elpasolite Cs2AgSbCl6
functional: PW91
remark: doubtful: it includes the strain energy of another functional's geometry
formation energy per atom: -1.36 eV/atom

beta-cristobalite SiO2 (No. 227), +2% biaxial strain parallel to (110)
functional: r2SCAN
computed Eg (direct): 5.760 eV
experiment: unstrained SiO2 (P42/mnm): optical gap = 8.75 eV (single crystal, 290 K, optical absorption threshold)

CdZnSSe (No. 8)
functional: PET-OMat-S (machine-learned potential)
formation energy per atom: -0.68 eV/atom

CsCl-type RuSi (No. 221), lattice parameters set to RuAl values
functional: MACE-MPA-0 (machine-learned potential)
K0: 178 GPa

ScTlS2 (P63/mmc), -1.2% biaxial strain in the (10-10) plane
functional: TPSS
hole conductivity effective mass (directional harmonic mean): 0.324 m0
strain energy: 2.721 meV/atom
average in-plane stress (tensile positive): -1.377 GPa

Ti2SiGe (No. 12), -1% biaxial strain parallel to (001)
functional: r2SCAN
DOS within ~0.2 eV of EF: 0.535 states/eV per atom
strain energy: 2.421 meV/atom
average in-plane stress (tensile positive): -2.314 GPa

YAlO3 (R-3c)
functional: PBEsol
remark: without LO-TO splitting
highest-frequency Γ mode without LO–TO splitting: 763 cm^-1

MgGeN2 (No. 166)
functional: vdW-DF-C09
Debye characteristic temperature from elastic data: 829.7 K

Fe13Co3 (No. 123), -3% biaxial strain parallel to (001)
functional: EAM (force field)
strain energy: 11.20 meV/atom
average in-plane stress (tensile positive): -4.917 GPa

TlMnF3 (Pm-3m), +2.25% uniaxial strain along [001]
functional: TPSS
me*: 0.48 m0

pentlandite Co9S8, +1.5% biaxial strain parallel to (110)
functional: r2SCAN
D_calc: 5.597 g/cm3
⟨dNN⟩: 2.136 angstrom
shortest S nearest-neighbour distance: 2.093 angstrom
first-shell S bond distance (max.): 2.378 angstrom
relative change in the (110) interplanar spacing: -1.160 %
experiment: unstrained Co9S8 (cobalt pentlandite, Fm-3m): density = 5.22 g/cm³ (from X-ray cell, natural mineral)

SnReS2Te2 (No. 187)
functional: PBE
DOS within ~0.2 eV of EF: 0.701 states/eV per atom

In6SbBi (P-6m2)
functional: r2SCAN
remark: doubtful: it includes the strain energy of another functional's geometry
formation energy per atom: 0.15 eV/atom

SnSi3O8 (No. 156)
functional: r2SCAN
computed energy band gap: 3.91 eV

In2GaAl4P7 (Imm2), -0.5% biaxial strain in the (001) plane
functional: PBE
atomic volume: 22.2 Å³ per atom

LiNbSe3 (No. 167), at a pressure of 2 GPa
functional: r2SCAN
lattice parameter a: 6.720 angstrom
lattice parameter c: 16.84 angstrom
D_calc: 5.093 g/cm3
⟨dNN⟩: 2.499 angstrom
shortest Li nearest-neighbour distance: 2.486 angstrom
first-shell Li bond distance (max.): 2.486 angstrom

CuInTe2 (No. 166)
functional: PBEsol
DOS within ~0.2 eV of EF: 0.594 states/eV per atom
average Fermi velocity: 6.651 10⁵ m/s

Cd5ZnS5Se (P2)
functional: PET-OMAD-S (machine-learned potential)
formation energy per atom: -0.65 eV/atom

Cd3SSeTe (No. 44), +2% biaxial strain parallel to (001)
functional: r2SCAN+D4
computed Eg (direct): 1.040 eV

Sc3BN4 (No. 36)
functional: r2SCAN
me*: 0.71 m0

ilmenite-type ZnSnO3 (R-3), +2% biaxial strain in the (0001) plane
functional: rigid-ion Morse (force field)
atomic volume: 11.5 Å³ per atom

Rb2Pd3Se4 (No. 70)
functional: r2SCAN
lattice parameter a: 6.402 angstrom
lattice constant b: 11.17 angstrom
lattice parameter c: 27.59 angstrom
D_calc: 5.425 g/cm3
⟨dNN⟩: 2.736 angstrom
shortest Pd nearest-neighbour distance: 2.467 angstrom
experiment: a = 11.075, b = 27.094, c = 6.355 Å (orthorhombic Fddd, layered kagome, powder XRD, on the paper's own axes)

Al2SeS (No. 160)
functional: PBE+D3(BJ)
computed Eg (direct): 2.413 eV

Li4NbO4 (No. 87), uniaxial strain ∥ [100]: +1.5%
functional: PBEsol
remark: doubtful
DOS within ~0.2 eV of EF: 0.028 states/eV per atom